Computed values

* NiPt5Fe2 (I4/mmm), -1.2% biaxial strain in the (001) plane: PBEsol+DMFT calculated band gap 0.0 eV
* C₄Hf₃Zr (P4/mmm, no. 123): WC calculated band gap 0.0 eV
* Zn5S4Se (Cm): WC calculated band gap 2.0 eV
* CaN₂Zr (R3̄m, no. 166): WC calculated band gap 0.4 eV
* Ga3Al2P2Sb3 (R3m), +1% biaxial strain in the (0001) plane: HISS calculated band gap 1.2 eV
* InPd₂Sr (P6₃/mmc, no. 194), uniaxial strain ε = -0.5% along [112̄0]: HSE06 calculated band gap 0.0 eV
* BeAg2TiS4 (I-42m), -2% uniaxial strain along [100]: TPSSh calculated band gap 1.7 eV
* HgMg₄Te₆Zn (P3m1, no. 156), fixed Cd₄HgZnTe₆ cell: PBEsol+D3 calculated band gap 0.6 eV
* HfPtSSe₃ (P3m1, no. 156): HSE06+D3(BJ) calculated band gap 0.9 eV
* NiMoF6 (R-3): HSE06 calculated band gap 2.3 eV
* Al₂NiRuTi₂ (P6̄m2, no. 187): WC calculated band gap 0.0 eV
* F (P63/m), at 1 GPa: HSE06+D3 calculated band gap 6.6 eV
* Cd₃S₃SeZn (P3m1, no. 156): HSE12 calculated band gap 2.1 eV
* CGe₄Sn₃ (P3m1, no. 156), uniaxial strain ε = +1% along [0001]: HSE06 calculated band gap 0.0 eV
* Hf₄W (I4/m, no. 87): HSE06 calculated band gap 0.0 eV
* S₅SeSr₆ (C2/m, no. 12), ε_biax = +2.25% in the (001) plane: DSH calculated band gap 4.2 eV
* F₂N₂Zn (C2/m, no. 12), at 0.5 GPa: HSE06+D3(BJ) calculated band gap 7.3 eV
* CdClF (R3̄m, no. 166): HSE06+D3(BJ) calculated band gap 4.6 eV
* BaP₄Ru₄Sr (Cmmm, no. 65): HSE12+SOC calculated band gap 0.0 eV
* Mg₂N₃P (Cmc2₁, no. 36): GLLB-SC calculated band gap 6.2 eV [observed: band gap = 5.3 eV (powder, N K-edge X-ray emission and absorption spectroscopy)]
* CdHgSeTe (P-6m2): r2SCAN+rVV10 calculated band gap 0.3 eV
* Mg5S4Te (I-4m2): HSE06 calculated band gap 2.5 eV
* FeNi (C2/m, no. 12): HSE06 (remark: doubtful: it relaxed to a cell whose proportions differ from the given one's by over 8%) calculated band gap 0.0 eV
* N₂SeZr₂ (P6₃/mmc, no. 194), at 12 GPa: HSE06 calculated band gap 1.1 eV
* As5P3 (P3m1), +3% uniaxial strain along [11-20], other dimensions held: HSE06+D3(BJ) calculated band gap 0.0 eV
* Y3InO (Pm-3m), on the lattice of Y3AlO: SG4 calculated band gap 0.0 eV
* aluminium sulfide (C2/m, no. 12): HSE06+D3(BJ) calculated band gap 3.2 eV [observed: Al2S3 (α, P61): band gap = 4.1 eV (300 K)]
* MgO₂Zn (P6̄m2, no. 187), ε_biax = +1% in the (101̄0) plane: HSE06 calculated band gap 2.8 eV [observed: MgO2Zn (alloy, P63mc): band gap = 4.5 eV (film)]
* AsIn₆P₂Sb₃ (C2/m, no. 12): BEEF-vdW calculated band gap 0.0 eV
* As₃Cd₄Cu₄P (I4mm, no. 107), fixed Mg₄Cu₄As₃P cell: LDA calculated band gap 0.0 eV
* Ge₄MgO₉ (C2, no. 5): r2SCAN calculated band gap 3.5 eV
* Al₂GaIn₂Sb₅ (I4̄m2, no. 119): TPSSh calculated band gap 0.9 eV